DFT results

formula; symmetry; case; theory; remark; result; experimental value
orthorhombic PdPtSi2; Pmn21; at p = 6 GPa; MACE-MPA-0 (machine-learned potential); -; cell volume per atom 14 Å³ per atom; -
hexagonal BiInS2; P-6m2; -; r2SCAN+SOC; -; "DOS within ~0.2 eV of E_F 0.192 states/eV per atom; avg. Fermi velocity v_F 3.999 10⁵ m/s"; -
AsSbSTe2; -; sheet; AM05; -; hole effective mass (harmonic mean over directions) 0.554 m_0; -
PbTiO3; R3m; -; DFT (PBEsol); without LO-TO splitting; highest-frequency Γ mode without LO–TO splitting 564 cm-1; PbTiO3 (tetragonal, P4mm): highest zone-centre phonon 794 cm⁻¹ (single crystal, A1(LO3) mode, Raman)
cubic Pb3Y; Pm-3m; -; optB88-vdW; -; cell volume per atom 29 Å³ per atom; volume 27.89 Å³/atom (diffraction)
monoclinic PdBrCl; Cc; -2% uniaxial deformation along [100]; rev-vdW-DF2; -; "unit cell dimension a 12.12 angstrom; length of lattice vector b 3.876 angstrom; unit cell dimension c 6.488 angstrom; density 4.937 g/cc; mean nearest-neighbour (NN) spacing 2.371 angstrom; smallest first-neighbour distance of palladium 2.338 angstrom"; -
tetragonal NbRuSr2O6; P4/mmm; -; PW91; doubtful; spin polarization around the Fermi energy -47.25 %; -
cubic Re2VAl; F-43m; +1.5% uniaxial deformation along [001]; DFT (PBEsol); -; "density 13.31 g/cc; mean nearest-neighbour (NN) spacing 2.633 angstrom; smallest first-neighbour distance of aluminum 2.633 angstrom; largest Al–ligand distance in the first coordination shell 2.633 angstrom; mean transverse normal strain -0.637 %"; -
TaMo3N4; P2/m; +2.25% uniaxial strain along [001], other dimensions held; PET-OMAD-S (machine-learned potential); -; "energy difference ΔE with respect to the unstrained lattice 10.45 meV/atom; uniaxial stress σ (positive in tension) 14.89 GPa"; -
monoclinic Sn3GeO4; Cm; -; HSE06@PBE; -; calculated smallest valence-to-conduction band gap at the same k-point 2.554 eV; -
h-BN; P63/mmc; under biaxial strain of -4.5% in the (0001) plane; rev-vdW-DF2; -; cell volume per atom 8 Å³ per atom; unstrained BN (P63/mmc): volume 9.04 Å³/atom (diffraction)
orthorhombic NbV2TiSi8; Pmm2; -; DFT (r2SCAN); -; ΔH_f -0.4 eV atom⁻¹; -
trigonal ZrHf2O6; P-3m1; -; DFT (PBEsol); -; ΔH_f -3.5 eV atom⁻¹; -
CoBr2; -; sheet; DFT (PBE); "not the ground state; doubtful; without LO-TO splitting"; highest-frequency Γ mode without LO–TO splitting 243 cm-1; -
monoclinic CrKAs2S7; C2; under biaxial strain of +2.4% in the (001) plane; DFT (PBEsol); -; "largest atomic spin magnetic moment 2.686 μ_B; energy difference ΔE with respect to the unstrained lattice 4.967 meV/atom; average in-plane normal stress (+ tensile, − compressive) 1.375 GPa"; -
rhombohedral VTi3O6; R3; +1.5% uniaxial deformation along [11-20]; MACE-MPA-0 (machine-learned potential); -; "energy difference ΔE with respect to the unstrained lattice 1.063 meV/atom; uniaxial stress σ (positive in tension) 2.165 GPa"; -